Within PET-OMat, harmonic, on a structure that the potential relaxed and DFT didn't, spinel cadmium dichromium tetraoxide (remark: without LO-TO splitting) is found to have an ω_max(Γ) of 655 cm^-1. In the lab, it shows a highest zone-centre phonon of 647 cm⁻¹ (cubic spinel, single crystal, 290 K, Raman scattering).

Within PET-MAD, harmonic, on a structure that the potential relaxed and DFT didn't, monoclinic Ga2S3 (space group Cc) (remark: without LO-TO splitting) is found to have an ω_max(Γ) of 400 cm^-1. Experiment gives it a highest zone-centre phonon of 407 cm⁻¹ (powder, Raman scattering).

Within revPBE+D3, KPb2Cl5 (space group P21/c) (remark: it relaxed far from the starting structure; without LO-TO splitting) is found to have an ω_max(Γ) of 214 cm^-1.

Within RPBE, rocksalt magnesium monosulfide (remark: without LO-TO splitting) is found to have an ω_max(Γ) of 210 cm^-1. Experiment gives it a highest zone-centre phonon of 240 cm⁻¹ (infrared spectroscopy).

Within optB86b-vdW, lithium yttrium tetrafluoride (space group I4_1/a) (remark: without LO-TO splitting) is found to have an ω_max(Γ) of 472 cm^-1. When LiYF4 (I41/a) is measured, the highest zone-centre phonon is 447 cm⁻¹ (Raman).

erbium(III) phosphate (space group I4_1/amd) was studied in BLYP (remark: without LO-TO splitting), where its ω_max(Γ) equals 993 cm^-1. Measurements on it find a highest zone-centre phonon of 1058 cm⁻¹ (295 K, micro-Raman).

Within AM05, titanium aluminium carbide 312 MAX phase (remark: without LO-TO splitting) is found to have an ω_max(Γ) of 675 cm^-1. As measured, Ti3AlC2 (P63/mmc) has a highest zone-centre phonon of 663.2 cm⁻¹ (Raman scattering).

Nd2Zr2O7 (space group Fd-3m) was studied in MS2 (remark: without LO-TO splitting), where its ω_max(Γ) equals 750 cm^-1.

lithium fluoride was studied in HSEsol (remark: without LO-TO splitting), where its ω_max(Γ) equals 315 cm^-1. When it is measured, the highest zone-centre phonon is 305.2 cm⁻¹.

Within DFT-PBE, MnWO4 (space group P2/c) (remark: without LO-TO splitting) is found to have an ω_max(Γ) of 789 cm^-1. Measurements on it find a highest zone-centre phonon of 885 cm⁻¹ (Raman and IR spectroscopy).

Within OFR2, germanium (remark: without LO-TO splitting) is found to have an ω_max(Γ) of 295 cm^-1. In the lab, it shows a highest zone-centre phonon of 301 cm⁻¹ (diamond type, Raman scattering).

rock-salt AgF (space group Fm-3m) was studied in vdW-DF3-opt2 (remark: without LO-TO splitting), where its ω_max(Γ) equals 186 cm^-1. When it is measured, the zone-centre TO phonon is 5.1 THz (NaCl structure).

Within DFT-PBEsol, BiCu3S3 (space group P2_12_12_1) (remark: it relaxed far from the starting structure; without LO-TO splitting) is found to have an ω_max(Γ) of 355 cm^-1. Experiment gives BiCu3S3 (P212121) a highest zone-centre phonon of 331 cm⁻¹ (film, Raman).

rutile manganous fluoride (space group P4_2/mnm) was studied in revPBE (remark: without LO-TO splitting), where its ω_max(Γ) equals 421 cm^-1. As measured, it has a highest zone-centre phonon of 480.5 cm⁻¹ (rutile, antiferromagnetic, 5 K, Raman scattering).

rocksalt chromium(III) nitride was studied in BLYP (remark: without LO-TO splitting), where its ω_max(Γ) equals 503 cm^-1. When CrN (Fm-3m) is measured, the highest zone-centre phonon is 403 cm⁻¹ (film, 300 K, far-infrared ellipsometry).

Within DFT-PBEsol, MgFe2O4 (space group Imma) (remark: without LO-TO splitting) is found to have an ω_max(Γ) of 626 cm^-1.

Within r²SCAN-L, rocksalt columbium carbide (remark: without LO-TO splitting) is found to have an ω_max(Γ) of 506 cm^-1. When NbC (Fm-3m) is measured, the zone-centre TO phonon is 17 THz (zone-centre optical mode, TO and LO not distinguished).

Within r²SCAN0, gahnite (zinc aluminate) (remark: without LO-TO splitting) is found to have an ω_max(Γ) of 811 cm^-1. When ZnAl2O4 (Fd-3m) is measured, the highest zone-centre phonon is 758 cm⁻¹ (single crystal, Raman).

titanium trisulphide (space group P2_1/m) was studied in r²SCAN+rVV10 (remark: without LO-TO splitting), where its ω_max(Γ) equals 569 cm^-1. In experiments on it, the highest zone-centre phonon is 556 cm⁻¹ (monoclinic, 300 K, Raman spectroscopy).

Within revTPSS, ytterbium(II) telluride (space group Fm-3m) (remark: without LO-TO splitting) is found to have an ω_max(Γ) of 128 cm^-1. Experiment gives YbTe (Fm-3m) a zone-centre TO phonon of 98 cm⁻¹ (IR).

zinc-blende GaP (space group F-43m) was studied in r²SCAN, harmonic (remark: without LO-TO splitting), where its ω_max(Γ) equals 360 cm^-1. In the lab, it shows a highest zone-centre phonon of 367 cm⁻¹ (zinc blende, Raman spectroscopy).

Within LAK, strontium bismuth niobium oxide (space group Cmc2_1) (remark: without LO-TO splitting) is found to have an ω_max(Γ) of 868 cm^-1.

Within BLYP, rocksalt indium(II) telluride (remark: without LO-TO splitting) is found to have an ω_max(Γ) of 52 cm^-1.

cubic BAs (space group F-43m) was studied in DFT-r2SCAN (remark: without LO-TO splitting), where its ω_max(Γ) equals 698 cm^-1. In the lab, BAs (F-43m) shows a highest zone-centre phonon of 698 cm⁻¹ (zinc blende, single crystal, 294 K, Raman spectroscopy).